Simulation summary

K2NiF4-type Cs2CdCl4 / r2SCAN+rVV10 / atomic volume 33.0 Å³/atom [measured: volume = 33.36 Å³/atom (diffraction)]
Y2Pt5Au in Pbam, no. 55 / r2SCAN / total magnetic moment per atom 0.00 μB per atom
SrV3S6 in C2/m, no. 12, double counting: fixed, kelvin: 600 / PBEsol+DMFT at 600 K with a fixed double counting, paramagnetic / DMFT gap in the paramagnetic phase 0.0 eV / correlation-induced mass enhancement calculated with DMFT 2.6 / linear specific-heat coefficient γ (DMFT, per f.u.) 96.9 mJ/(mol K²) / maximum persistent local magnetic moment along one axis in the paramagnetic state (DMFT) 1.3 Bohr magnetons / max. local √⟨m_z²⟩ (DMFT) 2.13 Bohr magnetons
SrCr2As2 in I4/mmm, no. 139 / r2SCAN / theoretical density 5.43 g cm⁻³ / cohesive energy 3.61 eV per atom / electronic DOS g(EF) 0.51 per eV per atom
CrWF6 in C2/m, no. 12 / PBE / magnetic polarisation J (μ_0M) from DFT-PBE 0.00 T
SnIr2S3 in P21, no. 4 / r2SCAN+rVV10 / theoretical density 9.79 g cm⁻³ / decomposition energy (negative if stable) 117 meV atom⁻¹ / cohesive energy 5.07 eV per atom / electronic DOS g(EF) 0.20 per eV per atom
PmMg2Zn4 in I4/mmm, no. 139 / r2SCAN (remark: 4f moments left out) / total magnetic moment per atom 0.00 μB per atom
SrSi2 in P-3m1, no. 164 / PBE / atomic volume 23.6 Å³/atom [measured: SrSi2 (P4332): volume = 23.26 Å³/atom (diffraction)]